DFT results

magnesium hydroxide fluoride (space group Pnma) | DFT-r2SCAN | shear elastic modulus: 50 GPa | Young's modulus (Y): 122 GPa
HfZr2GeO8 (space group I-42m) | DFT-r2SCAN | shear elastic modulus: 70 GPa | Young's modulus (Y): 191 GPa
inverse spinel dimagnesium titanate (space group Imma) | DFT-PBEsol | cell volume per atom: 10.7 A^3/atom
Lu2(CN2)3 (space group C2/m) | DFT-r2SCAN | cell volume per atom: 15.3 A^3/atom [experiment: Lu2(CN2)3 (R32): volume 15.16 Å³/atom (293 K, diffraction)]
Ruddlesden-Popper distrontium titanate (space group I4/mmm), Sr-site La (La_{Sr}) | the study of a defect (r²SCAN+rVV10, against HSE06's band edges) | ΔEf of the defect at midgap under optimal growth conditions for its formation: -2.25 eV
Cu2HgGeTe2S2 (space group Fmm2) | DFT-HSE06 | calculated lowest direct bandgap: 0.55 eV | calculated energy gap including spin-orbit interaction: 0.37 eV
Na3CaMg5Al3P8 (space group P1) | DFT-r2SCAN | magnetization M: 0.00 μB/atom
GaAl2GeSiAs3 (space group R3m), (11-20) surface | DFT-r2SCAN | adsorption energy of intact NH3 (r²SCAN): -1.75 eV
KNaLa2Ag(BO3)3 (space group Ima2) | DFT-HSE06 | calculated lowest direct bandgap: 4.38 eV
Hf12N13 (space group P31m) | DFT-r2SCAN | cell volume per atom: 12.0 A^3/atom
Nb2VTe4 (space group C2/m) | DFT-r2SCAN | bulk modulus K: 66 GPa
Ni4Ta7VO24 (space group P1), (010) slab | r²SCAN+U | E_surf: 1.27 J/m²
ScCo2Zn (space group Fm-3m) | DFT-r2SCAN | maximum local magnetic moment: 1.08 μB | saturation magnetization: 0.00 T | magnitude of the spin polarization at the Fermi level: 0.00 % | min(E_non-FM) − EFM: -61.8 meV per magnetic atom
Y4Os2N (space group Fd-3m) | DFT-r2SCAN | cell volume per atom: 19.6 A^3/atom
Pr2SeS2 (space group I-42d) | the study of doping limits (r²SCAN+rVV10, against HSE06's band edges) | n-type doping limit below the conduction band minimum: -0.24 eV | EF − EV at the p-type doping limit: 1.38 eV
CaScHf3N5 (space group C2/m), (11-2) slab | DFT-r2SCAN | E_surf: 1.38 J/m²
YHf2Ir2 (space group I4/mmm) | DFT-r2SCAN | bulk modulus K: 149 GPa
sodium potassium niobate (space group P4mm) | DFT-HSE06 | cell volume per atom: 12.6 A^3/atom
CuAsSe2 (space group Cmc2_1) | r²SCAN+rVV10 | calculated density: 5.32 g/cm^3 | decomposition energy ΔEd (compound minus competing phases): 32 meV per atom | crystal binding energy relative to isolated atoms: 3.27 eV atom⁻¹ | DOS(EF): 0.13 per eV per atom
TiW2Cr2Co5Ge5 (space group Imm2), (010) slab | DFT-r2SCAN | adsorption energy of intact NH3 (r²SCAN): -1.00 eV
Pd2Cu10AgAu11 (space group P4mm) | DFT-r2SCAN | calculated density: 14.56 g/cm^3 | decomposition energy ΔEd (compound minus competing phases): 29 meV per atom | crystal binding energy relative to isolated atoms: 3.71 eV atom⁻¹ | DOS(EF): 0.25 per eV per atom
Ba2Sr2Hf3Nb4O15 (space group P4/mmm) | DFT-r2SCAN | magnetization M: 0.00 μB/atom
Hf5Sn2N4 (space group P-6m2) | DFT-r2SCAN | cell volume per atom: 14.7 A^3/atom
BaCaU2Pt4 (space group P2/c) | DFT-r2SCAN | bulk modulus K: 64 GPa